Calculated properties

According to MACE-MPA-0+D3(BJ) (machine-learned potential), ZrSn<sub>2</sub>S<sub>4</sub>Se<sub>2</sub> [P3m1, No. 156] has a volume of 23 Å3/atom.
At the r²SCAN level, Li2Ga2Se3Te [C2] shows a volume of 25 Å3/atom.
At the LDA level, BaMg3Te4 [Pm-3m] shows a volume of 30 Å3/atom.
At the r2SCAN+rVV10 level, CO<sub>2</sub> (carbon dioxide) [R-3c, No. 167] shows a volume of 13 Å3/atom. Measurements on CO2 (Pa-3) find a volume of 14.82 Å³/atom (150 K, diffraction).